Relaxed structures from a DFT study of AlN (P63mc) with Pb on 2.78% of the Al sites (1.3×10²¹ cm⁻³); periodic array of neutral dopants, at the undoped r2SCAN lattice

They can include metastable forms, forms that only their symmetry keeps from distorting, and reference structures, such as a clean host or a free molecule. Many lattices were held, and may come from another functional.

A doped cell (35 Al, 36 N and 1 Pb atoms, net moment 1 μB), relaxed in r2SCAN on the undoped crystal's lattice:
72
Lattice="4.6606 -8.0724 0 -9.3212 0 0 0 0 -9.9581" pbc="T T T"
Al -1.515 -6.286 -9.954
Al 1.515 -6.286 -9.954
Al -6.228 -3.551 -9.954
Al -3.095 -3.551 -9.954
Al -0.001 -3.588 -9.954
Al -7.742 -0.927 -9.955
Al -1.579 -0.926 -9.954
Pb -4.66 -6.278 -9.886
N 0 -3.588 -8.058
N -4.661 -0.897 -8.059
N -1.564 -6.286 -8.049
N 1.564 -6.286 -8.048
N -6.204 -3.594 -8.048
N -3.118 -3.594 -8.048
N -7.768 -0.885 -8.049
N -1.554 -0.885 -8.048
N -4.66 -6.279 -7.593
Al 0 -7.18 -7.467
Al -1.556 -4.487 -7.467
Al 1.555 -4.486 -7.467
Al -6.211 -1.792 -7.467
Al -3.111 -1.792 -7.467
Al 0 -1.792 -7.467
Al -3.067 -7.199 -7.351
Al 3.068 -7.199 -7.351
Al -4.661 -4.439 -7.351
N 0 -7.18 -5.576
N -1.551 -4.484 -5.574
N 1.55 -4.483 -5.574
N -6.211 -1.793 -5.576
N -3.11 -1.793 -5.576
N 0 -1.798 -5.574
N -3.067 -7.199 -5.475
N 3.067 -7.199 -5.475
N -4.661 -4.439 -5.475
Al -4.661 -6.279 -5.006
Al -1.528 -6.27 -4.962
Al 1.528 -6.27 -4.962
Al -6.236 -3.571 -4.962
Al -3.086 -3.571 -4.962
Al 0 -3.589 -4.974
Al -7.764 -0.925 -4.962
Al -4.661 -0.898 -4.974
Al -1.558 -0.925 -4.962
N -4.661 -6.279 -3.067
N -1.528 -6.261 -3.088
N 1.528 -6.261 -3.088
N -6.243 -3.575 -3.088
N -3.079 -3.575 -3.088
N 0 -3.589 -3.071
N -7.77 -0.929 -3.088
N -4.661 -0.897 -3.071
N -1.551 -0.929 -3.088
Al -3.074 -7.195 -2.568
Al 3.074 -7.195 -2.567
Al -4.661 -4.447 -2.567
Al 0 -7.174 -2.475
Al -1.55 -4.483 -2.483
Al 1.549 -4.483 -2.482
Al -6.216 -1.796 -2.475
Al -3.105 -1.796 -2.475
Al 0 -1.799 -2.483
N -2.882 -7.305 -0.714
N 2.883 -7.305 -0.713
N -4.661 -4.225 -0.713
N 0 -7.178 -0.581
N -1.558 -4.487 -0.576
N 1.556 -4.487 -0.575
N -6.212 -1.793 -0.581
N -3.109 -1.793 -0.58
N 0 -1.79 -0.576
Al -4.661 -0.897 -0.002
